Q: What does r2SCAN give for Mg2CdTe3 in Imm2, orthorhombic (carriers: holes, per-atom: 0.1)?
A: The superconducting critical temperature Tc at a hole concentration of 0.1 per atom in r2SCAN is 0.3 K, the superconducting Tc from an anisotropic r2SCAN calculation at a hole concentration of 0.1 per atom is 0.3 K, the electron-phonon coupling strength calculated with r2SCAN at a hole concentration of 0.1 per atom is 0.46 and the Allen–Dynes log-average phonon frequency (0.1 holes/atom, r2SCAN) is 4.8 meV.

Task: estimate the r2SCAN+rVV10 result for the (103) surface plane of In4As3S in I-42m, tetragonal.
Answer: surface energy σ 0.5 J m⁻²

Task: estimate the r2SCAN+rVV10 result for the (013) surface plane of Y2Ni2Sn in Immm, orthorhombic (no spin).
Answer: work function φ 3.6 eV

Task: estimate the r2SCAN result for MgAl2SnN4 in I-42m, tetragonal.
Answer: ΔEf -1.0 eV atom⁻¹

Experimentally, Zn4B6O13 (I-43m) has a band gap of 5.71 eV (UV cutoff edge in transmission).
Q: What does r2SCAN give for Zn4B6O13 in I-43m?
A: The calculated energy band gap is 4.1 eV.

As measured, Os (P63/mmc) has a shear modulus of 275.2 GPa (single crystal, Hill average of measured single-crystal constants). As measured, Os (hexagonal, P63/mmc) has a Young's modulus of 620 GPa (298 K).
Task: estimate the r2SCAN result for Os in Fm-3m.
Answer: G 254 GPa and Young's modulus 634 GPa

In experiments on Cu2GeS3 (Cc), the band gap is 1.65 eV (powder, 295 K, quantum-efficiency edge).
Q: What does r2SCANh give for monoclinic copper germanium sulphide?
A: The calculated energy band gap is 1.2 eV.

As measured, CrB (Cmcm) has a volume of 8.55 Å³/atom (diffraction).
Task: estimate the r2SCAN result for chromium monoboride (CrB) in Cmcm, orthorhombic.
Answer: cell volume per atom 8 Å³/atom

Experimentally, YScO3 (amorphous) has a band gap of 6.0 eV (film).
Q: What does evGW0 give for YScO3 in Pnma?
A: The calculated energy band gap is 7.5 eV.

Q: What does r2SCAN give for TiAl3C3 in P63/mmc, hexagonal?
A: The ΔEf is -0.4 eV atom⁻¹.

Task: estimate the G0W0@PBEsol result for Heusler Ni2MnSn.
Answer: excited-electron lifetime at 2 eV from one-shot GW on top of PBEsol 2.7 fs, electron inelastic mean free path at 2 eV (G0W0 on top of PBEsol) 1.4 nm, electron inelastic mean free path at 5 eV (G0W0 on top of PBEsol) 1.5 nm, inelastic lifetime τ of 2 eV holes from PBEsol-based G0W0 2.6 fs, hole λ_inel (2 eV, G₀W₀ on PBEsol) 0.3 nm and IMFP of majority-spin electrons relative to minority-spin electrons at 2 eV (single-shot GW, PBEsol orbitals) 7.0

Task: estimate the harmonic phonons (r2SCAN+U, with PBEsol+U's Born charges) result for LiGdUF8 in I-4, tetragonal.
Answer: average phonon frequency (r2SCAN+U) 258 cm^-1, phonon zero-point energy EZP from r2SCAN with a Hubbard U correction 47.9 meV atom⁻¹, upper limit of the r²SCAN+U phonon spectrum 530 cm^-1, r2SCAN+U mean force constant of F 99 N/m and average phonon frequency of F (r2SCAN+U) 274.2 cm^-1

Q: What does r2SCAN give for the (20-21) surface plane of TmNi6Si4 in P-6m2, hexagonal (no spin)?
A: The surface energy σ is 1.8 J m⁻².

Q: What does r2SCAN give for Ca3Pt4Zn7 in C2/m?
A: The resistivity–mean free path product is 18.3 10⁻¹⁶ Ω m², the ρ0λ along the optimal transport axis is 12.3 10⁻¹⁶ Ω m², the ρ0λ along the worst transport axis is 28.1 10⁻¹⁶ Ω m² and the current spin polarization P (majority minus minority) is 0.00 %.

Q: What does r2SCAN give for K2VTe3O12 in R-3m, rhombohedral (remark: without LO-TO splitting)?
A: The top zone-centre optical mode is 829 cm^-1.

Task: estimate the r2SCAN+rVV10 result for the (107) surface of SrY2O2 in I4/mmm.
Answer: surface energy σ 0.8 J m⁻²

Task: estimate the r2SCAN result for Sr3Al3N5 in P-1, triclinic.
Answer: ΔEf -1.3 eV atom⁻¹

Task: estimate the r2SCAN+rVV10 result for Hf3Se2 in I4/mmm, tetragonal.
Answer: ΔEf -1.1 eV atom⁻¹

Q: What does r2SCAN+rVV10 give for AgZnGaSe3 in Cm, monoclinic?
A: The κL along the highest-κ direction at 300 K (r2SCAN, BTE) is 2.36 W m-1 K-1.

Q: What does an optimally tuned hybrid (PBE-based, with a spin-orbit correction) give for K2SnTe2 in Cmc21, orthorhombic?
A: The calculated Eg,dir − Eg,fund (OT hybrid functional) is 0.04 eV.

Q: What does r2SCAN give for trivanadium heptaoxide (V3O7) in I4/mmm, tetragonal?
A: The G is 69 GPa and the Young's modulus is 182 GPa.

Task: estimate the r2SCAN result for Mg2OSe in Pmmn, orthorhombic.
Answer: r2SCAN-BTE κl ∥ a at 300 K 6.46 W m-1 K-1, b-axis lattice thermal conductivity at 300 K from the Boltzmann transport equation with r2SCAN 11.10 W m-1 K-1, phonon thermal conductivity along the c axis at 300 K from r2SCAN Boltzmann transport calculations 5.61 W m-1 K-1, thermal-conductivity-weighted median phonon mean free path at 300 K from r2SCAN BTE calculations 15.3 nm, average lattice thermal conductivity κL at 300 K without isotope scattering (Boltzmann transport equation, r2SCAN) 7.96 W m-1 K-1 and four-phonon scattering fraction for heat-carrying modes at 300 K from the Boltzmann transport equation with r2SCAN 8.6 %

Task: estimate the AMSET without the carriers' screening of phonons (r2SCAN's bands fitted to HSE06's, with spin-orbit coupling) result for KAlSb4 in Pnma, orthorhombic.
Answer: AMSET-predicted Seebeck coefficient α at 900 K for 10¹⁹ cm⁻³ electron doping -318 μV/K and electron POP scattering rate at 900 K (undoped crystal) 65.7 per ps

Q: What does r2SCAN give for the (100) surface of Al(NO3)3·6H2O in C2/c?
A: The surface energy σ is 0.2 J m⁻².

In the lab, PbSc2S4 (orthorhombic) shows a density of 4.711 g/cm³ (X-ray density).
Q: What does HSE06 give for PbSc2S4 in Pnma, orthorhombic?
A: The calculated minimum direct band gap is 2.59 eV, the calculated E_gap with SO coupling is 2.19 eV, the volumetric mass density is 4.67 g/cm3 and the energy above the lowest-energy combination of other phases is -2 meV atom⁻¹.

Q: What does r2SCAN+rVV10 give for LiSb4Te7 in P-3m1?
A: The principal plasma energy ratio ħω_p,mid/ħω_p,max is 1, the solar-weighted absorptance of a planar surface is 43 %, the visible light transmission (VLT) at 10 nm film thickness is 10 %, the −Re(ε)/Im(ε) at a wavelength of 633 nm is 0.00, the reflectance R at λ = 633 nm is 61 % and the variation of reflectance R with polarisation at 633 nm is 0 points.

Q: What does r2SCAN give for KSrP in Pnma, orthorhombic?
A: The ΔEf is -0.9 eV atom⁻¹.

Task: estimate the r2SCAN+U result for Ba3Mn2TiO9 in R-3m.
Answer: magnetization M 0.0 Bohr magnetons per atom

Task: estimate the r2SCAN result for Ti2NbBi in P42/mmc, tetragonal.
Answer: largest atom-resolved magnetic moment 0.63 Bohr magnetons, saturation magnetization 0.28 T, absolute spin polarisation at the Fermi level 38 % and magnetic energy difference ΔE = E_other − EFM (lowest-energy other order) 14 meV per magnetic atom

Task: estimate the r2SCAN result for Mn3Pd3Au2 in Cmmm, orthorhombic.
Answer: calculated energy band gap 0.0 eV

Task: estimate the r2SCAN+rVV10 result for the (01-13) surface of CaGa2H2 in P-3m1.
Answer: work function φ 3.8 eV

Q: What does r2SCAN give for Y11Pd4Al9 in Cmmm?
A: The volumetric mass density is 5.04 g/cm3, the energy above the lowest-energy combination of other phases is 13 meV atom⁻¹, the cohesive energy (E_coh) is 4.57 eV atom⁻¹ and the density of states at the Fermi energy is 0.46 per eV per atom.